DFT results

DFT-r2SCAN gives NaAg2 [Fd-3m] a density of states within about 0.2 eV of the Fermi level of 0.280 states/eV per atom.
HSE06@PBE predicts that Tl₆NbAsSe₈ [P4̄3m, no. 215] has a calculated band gap of 1.52 eV.
DFT-r2SCAN predicts that TaGe [P6₃/mmc, no. 194] has a density of 9.661 g/cm³, a mean distance to the nearest neighbour of 2.541 Å, a lattice constant a of 4.450 Å, a lattice constant c of 5.082 Å and a mean distance from the Ta site to its 4 nearest neighbours of 2.555 Å.
rev-vdW-DF2 predicts that InBNP [P6̄m2, no. 187] has a calculated band gap of 0.00 eV.
DFT-PBEsol predicts that InAl₂P₂N [P3m1, no. 156] has a density of 3.669 g/cm³, a mean distance to the nearest neighbour of 2.248 Å, a lattice constant a of 3.691 Å, a lattice constant c of 9.386 Å and a mean distance from the N site to its 4 nearest neighbours of 2.177 Å.
In the lab, NbRu (Pm-3m) shows a volume of 16.14 Å³/atom (diffraction). DFT-PBE predicts that B2 NbRu [Pm-3m] has a volume of 16.0 Å³/atom.
DFT-PBEsol gives Mg14SnSb [Amm2] a density of states within about 0.4 eV of the Fermi level of 0.417 states/eV per atom.
DFT (LDA) predicts that Ga3AlN2AsP [Cm] (+1.5% biaxial strain in the (010) plane, other dimensions held) has a mean distance to the nearest neighbour of 2.088 Å, a shortest distance from N to its first shell of neighbours of 1.956 Å and a longest distance from N to its first shell of neighbours of 2.067 Å.
DFT-PBEsol predicts that ordered Cd₀.₅Hg₀.₅Se [P3m1, no. 156] ((0001) in-plane biaxial strain of -0.5%) has a volume of 28.8 Å³/atom.
Measurements on GeO2 (P42/mnm) find a volume of 9.21 Å³/atom (diffraction). PET-OMat-S (machine-learned potential) gives GeO2 [R32] a volume of 19.4 Å³/atom.
DFT-PBEsol gives ordered Ge₀.₇₅Si₀.₂₅O₂ [P2, no. 3] a volume of 8.8 Å³/atom.
DFT-r2SCAN gives CdCoO₂ [Pmc2₁, no. 26] (ferromagnetic order) (remark: doubtful: it includes the strain energy of another functional's geometry) a formation energy of -1.13 eV/atom.
SCAN predicts that GeSi₁₃ [R3, no. 146] has a formation energy of 0.00 eV/atom.
r²SCAN+D3(BJ) predicts that GaB₅N₅P [P3m1, no. 156] has a volume of 9.3 Å³/atom.
In experiments on CoAl2O4 (Fd-3m), the formation enthalpy is -1946.8 kJ/mol (cubic, 298 K). DFT-r2SCAN predicts that cobalt blue (CoAl₂O₄) (remark: not the ground state) has a formation energy of -2.78 eV/atom.
DFT-PBEsol predicts that delafossite AgCrO₂ [R3̄m, no. 166] has a largest spin moment on one atom of 2.793 μB.
In the lab, SrSn2As2 (R-3m) shows a volume of 27.27 Å³/atom (diffraction). DFT-r2SCAN predicts that SrSn₂As₂ [R3̄m, no. 166] has a volume of 28.1 Å³/atom.
PET-MAD-S 1.6+D3(BJ) (machine-learned potential) predicts that Bi₂Sb₂Se₃Te₃ [Cm, no. 8] has a formation energy of -0.26 eV/atom.
DFT-PBE gives ZrNb₇N₈ [C2/m, no. 12] ((010) in-plane biaxial strain of +2%) a longest distance from N to its first shell of neighbours of 2.416 Å and a strain normal to the (010) plane of -1.548 %.
PET-OMAD-S (machine-learned potential) predicts that Mg₂CdGe₃O₆ [Cm, no. 8] (external pressure of 9 GPa) has a volume of 11.9 Å³/atom.
PET-OMAD-S (machine-learned potential) gives a sheet of MoW₃Se₆Te₂ (uniaxially strained in-plane by +2%, normal to a shortest lattice vector) an energy relative to the unstrained cell of 3.899 meV/atom and a uniaxial stress, positive in tension of 2.004 N/m.
GFN1-xTB (tight binding) predicts that B6P5N [P31m] has a volume of 10.8 Å³/atom.
PET-OMat-S (machine-learned potential) predicts that SrYMg₄ [P6₃mc, no. 186] has an elastic constant C44 of 15.74 GPa, a Poisson's ratio (Hill average) of 0.284, a longitudinal speed of sound in a polycrystal of 4.538 km/s, a transverse speed of sound in a polycrystal of 2.491 km/s and an elastic Debye temperature of 271.6 K.
DFT-r2SCAN gives Fe2Ni [P-3m1] (remark: doubtful: it includes the strain energy of another functional's geometry) a formation energy of 0.04 eV/atom.
Measurements on unstrained NiSi (Pnma) find a volume of 12.15 Å³/atom (diffraction). DFT-r2SCAN gives NiSi [Pmmn, no. 59] (under uniaxial strain of +2.4% in the [010] direction) a volume of 11.3 Å³/atom.
MACE-MPA-0 (machine-learned potential) predicts that ordered Ge₀.₂₅Si₀.₇₅ [Cm, no. 8] (under uniaxial strain of -2% in the [001] direction) has a volume of 22.2 Å³/atom.
PET-OMAD-S (machine-learned potential) gives Ti₃CN₂ [C2/m, no. 12] (ordered, space group Immm) an energy relative to the C2/c order of 0.553 meV/atom.
PET-OMat-S (machine-learned potential) gives HfWAlC [P6̄m2, no. 187] a shear modulus (Hill average) of 102.8 GPa, a Young's modulus (Hill average) of 257.6 GPa, an elastic constant C11 of 289.1 GPa, an elastic constant C12 of 95.71 GPa, an elastic constant C13 of 126.3 GPa and an elastic constant C33 of 291.5 GPa.
When Nb2O5 (C2/c) is measured, the volume is 11.91 Å³/atom (diffraction). DFT-PBEsol gives Nb₂O₅ [Pmmn, no. 59] a volume of 13.9 Å³/atom.
Experiment gives unstrained MnTe (NiAs type, P63/mmc) an ordered moment of 5 μB (for Mn). DFT-PBEsol gives MnTe [Fm3̄m, no. 225] ((111) in-plane biaxial strain of +1.5%) (remark: not the ground state) a density of states at the Fermi level of 0.728 states/eV per atom, a mean Fermi velocity of 5.241 10⁵ m/s, a spin polarisation near the Fermi level of -33.71 %, a largest spin moment on one atom of 3.926 μB, an energy relative to the unstrained cell of 2.624 meV/atom and a mean in-plane stress, positive in tension of 1.240 GPa.
DFT-PBEsol gives Ca₄Al₂TaNbO₁₂ [I4/mmm, no. 139] (remark: doubtful) a hole mass (harmonic mean over directions) of 1.313 m_e.
DFT-r2SCAN gives BP [P-6m2] (-1% biaxial strain in the (0001) plane) (remark: doubtful: the k-points may have missed a band edge, or a crossing of bands) a hole mass (harmonic mean over directions) of 0.344 m_e.